Calculations on zincblende BP with SevenNet-l3i5 (machine-learned potential) (remark: without LO-TO splitting) yield a highest zone-center phonon frequency of 600 cm-1. Experiment gives it a highest zone-centre phonon of 794 cm⁻¹ (zinc blende, 300 K, Raman scattering). Calculations on tetragonal Pt₂CdZn (P4/mmm) with PET-OMAD-S (machine-learned potential) yield a formation energy of -0.45 eV/atom. With PET-MAD-S 1.6 (machine-learned potential), we obtain for rock-salt LaAs (Fm-3m) a volume of 29.1 Å³/atom. When LaAs (Fm-3m) is measured, the volume is 29.09 Å³/atom (diffraction). With PET-MAD-S 1.6 (machine-learned potential), we obtain for rhombohedral LiBiBr₆ (R3̄) a bulk modulus of 14 GPa. With DFT-PBE, we obtain for cubic CoV₂ (Fm3̄m) (remark: doubtful: it includes the strain energy of another functional's geometry) a formation energy of 0.39 eV/atom. With GW (G0W0 from PBEsol), we obtain for hexagonal CuH (P6₃mc) ((101̄0) biaxial strain, ε = -2%) a computed band gap of 0.85 eV. Calculations on TaW2N3 (R32) (+3% biaxial strain in the (0001) plane) with MACE-MPA-0 (machine-learned potential) yield a volume of 10.5 Å³/atom. Calculations on orthorhombic PdSn₄ (Ccce) (under uniaxial strain of -0.5% in the [001] direction) with DFT-PBEsol yield a volume of 23.5 Å³/atom. In the lab, unstrained PdSn4 (Ccce) shows a volume of 23.55 Å³/atom (diffraction). With PBE0@PBE, we obtain for monoclinic SnGe₂SiO₈ (C2/m) (+3% equibiaxial strain in (001), other strain components zero) a computed band gap of 3.96 eV. Calculations on rhombohedral Ti₄HfCN₄ (R3m) ((0001) biaxial strain, ε = -1.5%) with GFN1-xTB (tight binding) yield an energy relative to the unstrained cell of 5.909 meV/atom and a mean in-plane stress, positive in tension of -7.146 GPa. Calculations on cubic CdCl₂ (Fm3̄m) with PBE+D3 (remark: doubtful: it includes the strain energy of another functional's geometry) yield a formation energy of -0.96 eV/atom. Experimentally, CdCl2 (R-3m) has a formation enthalpy of -93 kcal/mol (291 K). With rSCAN, we obtain for FePtNi6 (P4/mmm) a density of states within about 0.2 eV of the Fermi level of 1.010 states/eV per atom, a spin polarisation near the Fermi level of -67.90 % and a largest spin moment on one atom of 3.088 μB. Calculations on BaSr2Mn3O9 (P-3m1) with DFT-PBEsol (remark: not the ground state) yield a formation energy of -2.33 eV/atom. With DFT-r2SCAN, we obtain for trigonal AuCuSnBi (P3m1) ((112̄0) biaxial strain, ε = +2%) a volume of 22.5 Å³/atom. With rVV10, we obtain for orthorhombic GaAlB₂P₄ (Pmm2) (remark: without LO-TO splitting) a highest zone-center phonon frequency of 862 cm-1. With DFT-PBE, we obtain for orthorhombic SrZrO₃ (Imma) (applied [010]–[001] shear of +3.6%) a computed smallest direct gap of 3.706 eV. With DFT-PBEsol, we obtain for orthorhombic HfTi₇Si₈ (Pmmm) (under uniaxial strain of +0.8% in the [010] direction) a longest distance from Si to its first shell of neighbours of 2.930 Å and a mean transverse strain of -0.318 %. Calculations on TaNbMn2Ru4 (R-3m) with DFT-PBE yield a formation energy of -0.21 eV/atom. With DFT-r2SCAN, we obtain for cubic GaP (F4̄3m) (same cell size and shape as InP) (remark: without LO-TO splitting) a highest zone-center phonon frequency of 263 cm-1. In experiments on unstrained GaP (zinc blende, F-43m), the highest zone-centre phonon is 367.3 cm⁻¹ (300 K, Raman scattering). Calculations on orthorhombic CdSSe₄ (Pmn2₁) with HSE06@PBE yield a computed smallest direct gap of 1.450 eV. With DFT-PBE, we obtain for rhombohedral PbCd₃Se₄ (R3m) a formation energy of -0.55 eV/atom. With DFT-PBEsol, we obtain for trigonal GaAlN₂ (P3m1) (P3m1 ordering, 12% unlike pairs) a computed band gap of 2.43 eV. Calculations on orthorhombic GeSi₂ (Imm2) ((001) biaxial strain, ε = +0.8%) with PET-OMAD-S (machine-learned potential) (remark: without LO-TO splitting) yield a highest zone-center phonon frequency of 471 cm-1. With DFT-PBE, we obtain for trigonal ScTiAl₂O₆ (P3̄m1) (same cell size and shape as ScYAl₂O₆) a net magnetic moment of 0.10 μB/atom. Calculations on HgZn3S3Te (Cm) with DFT-PBEsol yield a volume of 22.6 Å³/atom. With DFT-PBE, we obtain for tetragonal Sr₂PbTiO₆ (I4/m) (remark: doubtful: it includes the strain energy of another functional's geometry) an energy relative to the P4/mmm structure of -55.90 meV/atom. Calculations on ScAl2 (Fd-3m) (on the lattice of ScCo2) with DFT-PBE yield a density of states within about 0.2 eV of the Fermi level of 0.578 states/eV per atom. Calculations on Ni2MnGa (Fm-3m) with DFT-PBEsol yield a volume of 11.7 Å³/atom. Calculations on sigma-Ni₂P₂O₇ (P2₁/c) ((001) biaxial strain, ε = -2%) with PBE+U (remark: not the ground state) yield a largest spin moment on one atom of 1.745 μB. With optB86b-vdW, we obtain for rhombohedral ZrNbC₂ (R3̄m) a density of states within about 0.2 eV of the Fermi level of 0.332 states/eV per atom and a mean Fermi velocity of 6.031 10⁵ m/s. With DFT (LDA), we obtain for trigonal HfZrSn₂S₈ (P3m1) ((0001) biaxial strain, ε = -0.8%) a computed band gap of 0.74 eV. Calculations on orthorhombic Cu₂MnGeS₄ with DFT-PBE yield a lattice constant a of 7.612 Å, a lattice constant b of 6.516 Å, a lattice constant c of 6.254 Å, a density of 4.099 g/cm³, a mean distance to the nearest neighbour of 2.297 Å and a shortest distance from Cu to its first shell of neighbours of 2.302 Å. When Cu2MnGeS4 (Pmn21) is measured, a = 7.635, b = 6.527, c = 6.244 Å (single crystal, 293 K, single-crystal X-ray diffraction, on the paper's own axes) and the density is 4.087 g/cm³ (orthorhombic, X-ray density).